L12 TmPt3 by rev-vdW-DF2 → formation energy -1.10 eV per atom [expt.: formation enthalpy -364 kJ/mol (give or take 0.022, by direct synthesis calorimetry)]
matlockite-type BaClF (P4/nmm) by BLYP → formation energy -3.39 eV per atom
Fe2BP3O12 (P63/m) by r2SCAN → formation energy -2.24 eV per atom
orthorhombic Pd(IO3)2 (palladium(II) iodate) (Pbca) by r2SCAN+rVV10 → formation energy -0.35 eV per atom
B2 RhGa (Pm-3m) by rVV10 → formation energy -0.59 eV per atom [expt.: formation enthalpy -146.4 kJ/mol (powder, high-temperature direct synthesis calorimetry)]
orthorhombic HoAu3 (Pmmn) by optB88-vdW → formation energy -0.79 eV per atom
CoS2 (Pa-3) by B3LYP → formation energy -0.43 eV per atom [expt.: formation enthalpy -32.1 kcal/mol (cattierite, 298 K)]
monoclinic La2O2(SO4) (lanthanum oxysulphate) (C2/c) by vdW-DF-cx → formation energy -2.83 eV per atom
zinc-blende cuprous iodide by PET-OMATPES (a learned potential that was trained on r2SCAN), at its own relaxed structure and not DFT's → formation energy -0.21 eV per atom [expt.: formation enthalpy -69.04 kJ/mol (298 K)]
orthorhombic CsSmCdSe3 (Cmcm) by r2SCAN+D4 → formation energy -1.61 eV per atom
yttrium monoaluminate perovskite by vdW-DF3-opt2 → formation energy -3.59 eV per atom [expt.: formation enthalpy -1813.4 kJ/mol (perovskite, 298 K)]
B11 TiAu by r2SCAN+rVV10 → formation energy -0.47 eV per atom
tetradymite-type Sb2Te2Se by optB88-vdW → formation energy -0.18 eV per atom
empressite (AgTe) by r2SCAN+D3 → formation energy -0.05 eV per atom
Tl2O (R-3m) by HSE06 → formation energy -0.50 eV per atom [expt.: formation enthalpy -42.7 kcal/mol (298 K)]
monoclinic RbPb2Cl5 (P21/c) by r2SCAN+rVV10 → formation energy -1.70 eV per atom
tetragonal Ru2Ge3 (P-4c2) by OFR2 → formation energy -0.32 eV per atom
orthorhombic CsLu7S11 (Cmce) by r2SCAN+D3 → formation energy -2.32 eV per atom
corundum-type Mg4Ta2O9 (P-3c1) by r2SCAN+D3 → formation energy -3.13 eV per atom
cubic Ni3S4 (trinickel tetrasulfide) (Fd-3m) by BLYP → formation energy -0.35 eV per atom [expt.: formation enthalpy -301.2 kJ/mol (298 K)]
ZnCr2Se4 (Fd-3m) by RPBE → formation energy -0.57 eV per atom
B2 RuGa by optB88-vdW → formation energy -0.22 eV per atom [expt.: formation enthalpy -70.8 kJ/mol (give or take 0.024, by direct synthesis calorimetry)]
B11 TiAg by PET-OMATPES (a learned potential that was trained on r2SCAN), at its own relaxed structure and not DFT's → formation energy -0.06 eV per atom [expt.: formation enthalpy -3.199 kJ/mol, or -0.01658 eV/atom (powder, direct synthesis calorimetry)]
C15 ScIr2 by AM05 → formation energy -0.70 eV per atom [expt.: formation enthalpy -198.9 kJ/mol (powder, direct synthesis calorimetry)]
monoclinic YCd4O(BO3)3 (Cm) by r2SCAN+D3 → formation energy -2.27 eV per atom
CdI2-type magnesium diiodide (P-3m1) by revPBE+D3 → formation energy -1.08 eV per atom [expt.: formation enthalpy -366.9 kJ/mol (hexagonal, 298 K)]
cubic SiI4 (tetraiodosilane) (Pa-3) by revPBE+D3 → formation energy -0.32 eV per atom [expt.: formation enthalpy -189.5 kJ/mol (298 K)]
cubic Li2Pd3B (P4332) by optB88-vdW → formation energy -0.46 eV per atom
orthorhombic Pd2Ga (Pnma) by LDA → formation energy -0.67 eV per atom [expt.: formation enthalpy -193 kJ/mol, or -0.667 eV per atom (give or take 0.021, by high-temperature direct synthesis calorimetry)]
cubic CdSc2S4 (Fd-3m) by RPBE → formation energy -1.52 eV per atom
orthorhombic BiPS4 (bismuth tetrathiophosphate) (Ibca) by RPBE (remark: it relaxed far from the starting structure) → formation energy -0.26 eV per atom
tetragonal Pb4Ga4GeS12 (P-421c) by r2SCAN → formation energy -0.74 eV per atom